Simulation summary

Compound, Space group, Case, Method, Remark, Result, observed
ScRu2GeP, "I4mm, #107", -, DFT (PBEsol), -, theoretical band gap 0.00 eV, -
Hg2Zn3STe4, "R3m, #160", -, Stillinger-Weber (force field), without LO-TO splitting, highest zone-center phonon 390 cm⁻¹, -
BCT-zinc(II) oxide, -, "+2.4% uniaxial strain along [001], other dimensions held", DFT (r2SCAN), -, mean distance to the nearest neighbour 1.963 Å; shortest distance from Zn to its first shell of neighbours 1.963 Å; longest distance from Zn to its first shell of neighbours 2.029 Å, -
In2SeS, "R3m, #160", -, r2SCAN+rVV10, -, hole mass (harmonic mean over directions) 0.291 m_e, -
NiTaF6, Fm-3m, -, DFT (r2SCAN), -, volume 16.1 Å³ per atom, -
WZ aluminum arsenide, -, -1.2% uniaxial strain along [0001], SG4, -, theoretical smallest direct gap 1.593 eV, "unstrained AlAs (zinc blende, F-43m): smallest direct gap 2.9 eV (photoresponse of surface barrier contact)"
Mo2CoP, "Amm2, #38", on the lattice of Ta2CoP, HISS, -, theoretical band gap 0.00 eV, -
Nb4V2C3, "P31m, #157", -, hybrid DFT (HSE06), -, volume 12.8 Å³ per atom, -
Pd3In, "Pm-3m, #221", +1.6% uniaxial strain along [110], HSEsol, -, "density of states within about 0.2 eV of the Fermi level 0.486 states/eV per atom; mean Fermi velocity 5.437 10⁵ m/s; energy relative to the unstrained cell 1.125 meV/atom; uniaxial stress, positive in tension 1.208 GPa", -
Cd2Mg2STe3, "P3m1, #156", -, DFT (r2SCAN), -, lowest optical phonon at the zone centre (negative if imaginary) 24.64 cm⁻¹, -
GaBAs2, "P3m1, #156", -1.2% biaxial strain in the (0001) plane, PET-OMAD-S+D3(BJ) (machine-learned potential), -, "energy relative to the unstrained cell 3.239 meV/atom; mean in-plane stress, positive in tension -2.528 GPa", -
skippenite (Bi2Se2Te), -, -, rev-vdW-DF2, without LO-TO splitting, highest zone-center phonon 163 cm⁻¹, "highest zone-centre phonon 159 cm⁻¹ (rhombohedral tetradymite-type, 300 K, polarised micro-Raman)"
ZnLaRu2Ge2, "P4mm, #99", -, rev-vdW-DF2, -, formation energy -0.40 eV per atom, -
hexagonal zinc(II) selenide, -, "+1% uniaxial strain along [11-20], other dimensions held", rMS-RPBEl, -, "energy relative to the unstrained cell 0.874 meV/atom; uniaxial stress, positive in tension 1.059 GPa", -
In4GaP4As, "I-4m2, #119", -, DFT (PBEsol), -, transverse speed of sound in a polycrystal 2.622 km/s; elastic Debye temperature 298.5 K, -
Mg5TiAl2, "C222, #21", -, EAM (force field), doubtful: it relaxed to a cell whose proportions differ from the given one's by over 8%, volume 20.2 Å³ per atom, -
Ga4GeSb2Te, "I-42m, #121", -, HISS+SOC, -, elastic constant C44 47.43 GPa; Poisson's ratio (Hill average) 0.230; longitudinal speed of sound in a polycrystal 4.441 km/s; transverse speed of sound in a polycrystal 2.629 km/s; elastic Debye temperature 288.0 K, -
HfZrIn, I4mm, -, DFT (r2SCAN), -, density 9.549 g/cm³; mean distance to the nearest neighbour 3.092 Å; lattice constant a 3.092 Å; lattice constant c 13.98 Å; mean distance from the Hf site to its 12 nearest neighbours 3.149 Å, -
SrNiLiGa, "R3m, #160", -, PET-OMat-S (machine-learned potential), -, volume 21.1 Å³ per atom, -
InB3P3As, "P3m1, #156", -, hybrid DFT (HSE06), -, formation energy -0.05 eV per atom, -
CsGeSbI6, "P312, #149", -, r2SCAN+D3(BJ), -, volume 48.9 Å³ per atom, -
ScPtAgIn, "F-43m, #216", -, DFT (PBEsol), -, bulk modulus 131 GPa, -
Cd3ZnHgSe4Te, "Cm, #8", -, vdW-DF3-opt1, doubtful: it includes the strain energy of another functional's geometry, formation energy -0.44 eV per atom, -
YPd2Si2, "I4/mmm, #139", -, PET-OMAD-S (machine-learned potential), -, volume 16.6 Å³ per atom, -